First-principles data

Compound, Space group, System, Functional, Remark, Result, expt.
Ga2S2Te, "I41md, No. 109", "P atom occupying a S lattice site (P(S)), 1/12 substitution", r2SCAN+D3(BJ)-ATM, doubtful, theoretical largest eigenvalue gap in the neighborhood of the Fermi level 2.084 eV, -
ZnCdBa2O2S2 (11-20) surface, "P3m1, No. 156", 4.1 Å thin film, DFT-r2SCAN, -, electron affinity (EA) 1.58 eV, -
AlMoNbC, "P63mc, No. 186", "Cr atom occupying a Mo lattice site (Cr(Mo)), 1/8 substitution", r2SCAN+rVV10, -, substitution energy E_sub 0.53 eV, -
Zr2S3Se, "Pmn21, No. 31", "atomically thin sheet, layer count 4", rVV10, doubtful, E_vac − E_VBM 6.22 eV, "ZrS1.5Se0.5 (alloy, P-3m1): ionisation energy 6.74 eV ((001) face, photoemission threshold)"
Pt5Cr, "P-62m, No. 189", -, PET-OMat-S (machine-learned potential), -, volume per atom 15.2 Å3/atom, -
Y3Te2Se (110) surface, "I4/mmm, No. 139", 11.8 Å thin film, r2SCAN+SOC, -, electron work function 3.01 eV, -
Ba2CdAsBi, Cmc21, "(100) surface, 4.7 Å film", DFT-HSE06, -, surface energy γ 0.52 J m⁻², -
Sc3MgS, "Pm-3m, No. 221", "Fe atom occupying a Mg lattice site (Fe(Mg)), 1/8 substitution", DFT-PBEsol, -, spin polarisation of the electronic states near the Fermi level -3.15 %; total spin moment ms of the cell 1.307 μB; largest local spin magnetic moment μ_spin 2.179 μB, -
Ba5Se4Te, Immm, "(100) surface, 9.4 Å film", PET-OMAD-S (machine-learned potential), -, surface energy γ 0.56 J m⁻², -
Pb3Sr5O8, "Imm2, No. 44", -, r2SCAN+rVV10, -, hole conductivity effective mass (directional harmonic mean) 0.381 m0, -
Ga5In2Sb7, "Cm, No. 8", -, DFT-r2SCAN, -, lattice constant a 14.64 Å; lattice parameter b 4.420 Å; unit-cell parameter c 13.29 Å; conventional-cell β 95.78 deg, -
Sn6Co4Ca, "I-42m, No. 121", -, PET-OMat-S (machine-learned potential), without LO-TO splitting, highest phonon wavenumber at q = 0 (without LO–TO splitting) 256 1/cm, -
IrZr3N, "Cmcm, No. 63", -, DFT-r2SCAN, -, lattice constant a 3.328 Å; lattice parameter b 11.51 Å; unit-cell parameter c 8.854 Å, -
TaRb2SCl5, "I4mm, No. 107", -, r2SCAN-L, -, theoretical largest eigenvalue gap in the neighborhood of the Fermi level 2.416 eV; theoretical ε(lowest unoccupied) − ε(highest occupied) 2.416 eV, -
MoW2Ta, "Fm-3m, No. 225", -, DFT-HSE06, -, theoretical energy band gap 0.00 eV, -
CuAlTe2 (copper aluminium ditelluride), "I-42d, No. 122", "Ge atom occupying a Te lattice site (Ge(Te)), 6.25% Ge doping", DFT-r2SCAN, -, theoretical largest eigenvalue gap in the neighborhood of the Fermi level 1.313 eV; theoretical ε(lowest unoccupied) − ε(highest occupied) 0.000 eV, undoped CuAlTe2 (I-42d): band gap 2.06 eV
PtCoFe2 (100) surface, "I-4m2, No. 119", 7.2 Å thin film, BEEF-vdW, -, density of states within about 0.2 eV of the Fermi energy 0.995 states/eV per atom; spin polarisation of the electronic states near the Fermi level -65.69 %; largest local spin magnetic moment μ_spin 2.972 μB, -
ZnCaBaAs2, "Cmc21, No. 36", -, PET-MAD-S 1.6 (machine-learned potential), -, VRH shear modulus G 30.45 GPa; VRH Young's modulus 75.02 GPa; Poisson's ratio (Voigt–Reuss–Hill average) 0.232; longitudinal sound velocity vl (polycrystalline) 4.219 km/s; polycrystalline shear wave velocity 2.493 km/s; Debye temperature ΘD from the average sound velocity 275.4 K, -
Li3NbO4, I-43m, -, LAK, -, theoretical largest eigenvalue gap in the neighborhood of the Fermi level 4.703 eV; theoretical ε(lowest unoccupied) − ε(highest occupied) 4.703 eV, -
BiAu3Mg2, "P4/mmm, No. 123", -, DFT-HSE06, -, density of states within about 0.2 eV of the Fermi energy 0.321 states/eV per atom, -
MgZn2O3, Fmmm, -, DFT-PBEsol, doubtful: it relaxed to a cell whose proportions differ from the given one's by over 8%, volume per atom 9.6 Å3/atom, -
hcp metallic silver, "P63/mmc, No. 194", "substitutional Sb impurity (Sb(Ag)), 2.08% Sb doping", DFT-PBEsol, -, density of states within about 0.4 eV of the Fermi energy 0.272 states/eV per atom, -
ZnZr5, "P4/mmm, No. 123", -, DFT-r2SCAN, -, volume per atom 21.8 Å3/atom, -
Y3ScC2Se2, P3m1, -, PET-MAD-S 1.6 (machine-learned potential), -, c44 74.04 GPa; Poisson's ratio (Voigt–Reuss–Hill average) 0.199; longitudinal sound velocity vl (polycrystalline) 6.030 km/s; polycrystalline shear wave velocity 3.696 km/s; Debye temperature ΘD from the average sound velocity 452.8 K, -
half-Heusler PtTiGe, "F-43m, No. 216", "Ta atom occupying a Ge lattice site (Ta(Ge)), 1/8 substitution", PET-OMat-S (machine-learned potential), -, substitution energy E_sub 2.91 eV, -
1T-niobium(IV) sulfide, "P-3m1, No. 164", "Au atom occupying a Nb lattice site (Au(Nb)), 1/9 substitution", GFN1-xTB (tight binding), doubtful: it relaxed to a cell whose proportions differ from the given one's by over 8%, density of states within about 0.4 eV of the Fermi energy 0.900 states/eV per atom, -
Nb, P63/mmc, -, MS1, -, density of states within about 0.4 eV of the Fermi energy 0.839 states/eV per atom, -
Ge3Si, "R3m, No. 160", "neutral vacancy on the Ge sublattice (V(Ge)) (site 4 of 6), Ge-rich limit, 72-atom supercell", DFT-HSE06, doubtful: it includes the strain energy of another functional's geometry, formation enthalpy 3.00 eV, -
Pt2SSe2Te, P21, "P substituting for Se (next to 2 Pt and 1 Te), 25% P", DFT-HSE06, -, theoretical ε(lowest unoccupied) − ε(highest occupied) 0.000 eV, -
Sn4RhLa2 (010) surface, "Amm2, No. 38", 9.2 Å thin film, DFT-HSE06, -, theoretical energy band gap 0.00 eV, -
W2Nb2Se7Te, "P1, No. 1", "As atom occupying a Se lattice site (As(Se)) (site 3 of 7), 1/14 substitution", optB88-vdW, doubtful: it includes the strain energy of another functional's geometry, substitution energy E_sub 1.48 eV, -
MnInScSe3 (110) surface, "Cmcm, No. 63", 3.7 Å thin film, DFT-r2SCAN, not the ground state, electron affinity (EA) 3.99 eV, -